Calculated properties

Q: What does PBEsol+U give for SrHf3O6 (P4/mmm)?
A: The mean atomic volume is 13.4 Å³/atom.

Task: estimate the DFT-PBEsol result for Cd3Mg2O8Zn3 (P3m1) (+2.4% biaxial strain parallel to (11-20)).
Answer: mean atomic volume 13.7 Å³/atom

Q: What does optB88-vdW give for TaNb5N6 (C2/m) (-2% biaxial strain in the (001) plane)?
A: The DOS near EF (about ±0.4 eV) is 0.372 states/eV per atom.

Q: What does GW (G0W0@PBE) give for MoSSe (P-6m2)?
A: The calculated band gap Eg is 1.08 eV.
As measured, MoSSe (P3m1) has an optical gap of 1.78 eV (film, 1 layer, 0 K, photoluminescence of the neutral exciton).

Task: estimate the DFT-PBE result for CuAu-ordered GaInP2 (+1.5% biaxial strain parallel to (001)).
Answer: frequency of the lowest Γ-point optical mode (negative values denote imaginary frequencies) 81.67 cm^-1

Task: estimate the PET-OMat-S (machine-learned potential) result for Cl3HRb4 (P4/mmm).
Answer: mean atomic volume 36.0 Å³/atom

Task: estimate the DFT-PBEsol result for Bi2Se (I4_1/amd) (uniaxial [001] strain of +1.5%).
Answer: calculated band gap Eg 0.00 eV

Q: What does rev-vdW-DF2 give for Ge2SSe (Pmn2_1)?
A: The directionally averaged hole effective mass (harmonic mean) is 0.320 m_0.

Task: estimate the DFT-PBEsol result for NiAs-type MoN (P6_3/mmc) (uniaxial [0001] strain of +1%).
Answer: a 2.888 Å, c 5.490 Å, calculated density 9.209 g/cm3, mean nearest-neighbour (NN) spacing 2.160 Å, min. N–1NN distance 2.160 Å and first-shell N bond distance (max.) 2.160 Å
Experimentally, unstrained MoN (phase not stated) has a density of 9180 kg/m³, or 9.18 g/cm³.

Q: What does DFT-PBE give for HfO2PbS (P4/mmm) (external pressure of 12 GPa)?
A: The dilatation ΔV/V is -8.445 %.

Q: What does PET-OMat-S+D3(BJ) (machine-learned potential) give for AgGa2LiS4 (I-42m)?
A: The heat of formation is -0.84 eV/atom.

Task: estimate the HSE06@PBE result for SSe7Sn4 (Pm).
Answer: calculated direct band gap 1.361 eV

Q: What does DFT-r2SCAN give for InN5Sc4 (I4/m)?
A: The heat of formation is -1.72 eV/atom.

Task: estimate the AM05 result for an atomically thin sheet of Cl2Mg (fixed MgBr2 cell).
Answer: frequency of the lowest Γ-point optical mode (negative values denote imaginary frequencies) 146.1 cm^-1

Task: estimate the DFT-PBEsol result for AlBiFe2O6 (R3) (uniaxial [0001] strain of -0.75%).
Answer: calculated direct band gap 0.473 eV

Q: What does r2SCAN+D3(BJ) give for O4Pb3Zn (P4mm) (fixed ZnSn3O4 cell)?
A: The electron effective mass m* is 0.46 m_0.

Q: What does PET-OMAD-S (machine-learned potential) give for Ga5TiV (Pmc2_1)?
A: The bulk modulus K is 104 GPa.

Q: What does rigid-ion Morse (force field) give for BaO6SrTi2 (I4mm) (uniaxial [100] strain of +4.5%)?
A: The mean atomic volume is 12.8 Å³/atom.

Task: estimate the PET-MAD-S 1.6 (machine-learned potential) result for B1 BaO.
Answer: mean atomic volume 21.3 Å³/atom

Task: estimate the MACE-MPA-0 (machine-learned potential) result for Li4Cu2GeSb (P-4m2) (+3.6% biaxial strain in the (100) plane).
Answer: energy difference ΔE with respect to the unstrained lattice 14.72 meV atom⁻¹ and mean biaxial stress (tension positive) 4.086 GPa

Task: estimate the r2SCAN+rVV10 result for HfO8Ti2W (Cmm2).
Answer: DOS near EF (about ±0.4 eV) 0.273 states/eV per atom, spin polarization near the Fermi level 69.79 % and maximum local spin moment 0.949 μB

Task: estimate the DFT-PBEsol result for an atomically thin sheet of Pt2S6W.
Answer: heat of formation -0.08 eV/atom

Q: What does DFT-PBEsol give for HfO9Pb3Ti2 (Cmmm)?
A: The calculated band gap Eg is 2.07 eV.

Q: What does DFT-PBE give for CNZr3 (R3c)?
A: The heat of formation is -1.06 eV/atom.